DFT results

Compound, Space group, Case, Theory, Remark, Result, observed
spinel Ti2MgO4, -, -, r2SCAN, -, lattice constant a 8.482 Å, "a = 8.474 Å (spinel, powder)"
ordered Ta2.5Nb0.5Cd2, Cmmm, -, PET-MAD-S 1.6 (machine-learned potential), -, shear modulus (Hill average) 52.81 GPa; Young's modulus (Hill average) 138.2 GPa; highest zone-centre vibration of the computed cell 218.1 cm⁻¹; energy of mixing from Ta3Cd2 and Nb3Cd2 in the I4/mmm structure -1.572 meV/atom; Poisson's ratio (Hill average) 0.308; longitudinal speed of sound in a polycrystal 3.888 km/s, -
FeCr3Nb2, R-3m, "Nb-site Ti, substituted fraction x = 1/8", PET-OMat-S (machine-learned potential), -, substitution energy -0.40 eV, -
SnAu6Pd, P-6m2, "Sn-site Pb, substituted fraction x = 1/6", r2SCAN, -, substitution energy 0.37 eV, -
L12 Rh3V, -, "vanadium-site Ce, substituted fraction x = 1/8", r2SCAN, -, lattice constant a 3.812 Å; mean distance from the doped site to its 12 nearest neighbours 2.796 Å; change in volume per atom 2.671 %, -
RuWTi2, P4/mmm, "(110)-oriented surface, 10.9 Å thick film", HSE06, -, computed band gap 0.00 eV, -
Cr2CoTe4, C2/m, -, r²SCAN+rVV10, -, magnetic moment 1.07 μB/atom, -
In3BiSe6, P2_1/m, -, r2SCAN, -, lattice constant a 11.28 Å; lattice constant b 4.059 Å; lattice constant c 13.35 Å; density 6.076 g/cm³; mean distance to the nearest neighbour 2.658 Å; β of the conventional cell 113.3 °, -
ZnTi8, I4/mmm, -, PBEsol, -, formation energy -0.03 eV/atom, -
NbWMo14, P4/mmm, "neutral H interstitial, 32-atom cell", PBEsol, -, density of states within about 0.4 eV of the Fermi level 0.610 states/eV per atom, -
δ-Al3Pd2, P-3m1, "Al-site Hf (6-fold site), substituted fraction x = 1/27", PBEsol, -, density of states within about 0.4 eV of the Fermi level 0.244 states/eV per atom, -
Ir3RuO8, R-3, "neutral Ru antisite on the Ir site, vs. pure elements, 24 atoms/cell", vdW-DF2, doubtful: it includes the strain energy of another functional's geometry, formation energy -1.03 eV, -
NiPtFe2, R-3m, "(11-20)-oriented surface, 5.2 Å thick film", MACE-MPA-0 (machine-learned potential), -, surface energy 1.98 J/m2, -
wurtzite-derived magnesium germanium nitride, -, "Mg-site Bi, substituted fraction x = 1/8", r2SCAN, -, computed widest gap near the Fermi level 1.161 eV; computed gap between filled and empty levels 0.683 eV, "MgGeN2 (Pna21): band gap 4.28 eV (film, optical transmittance)"
Te, Pm-3m, -, r2SCAN, -, lattice constant a 3.190 Å, -
Y8C3N, R-3m, "neutral Y vacancy defect (next to 2 C and 1 N), 24-atom host supercell", HSE12, -, density of states within about 0.4 eV of the Fermi level 0.447 states/eV per atom, -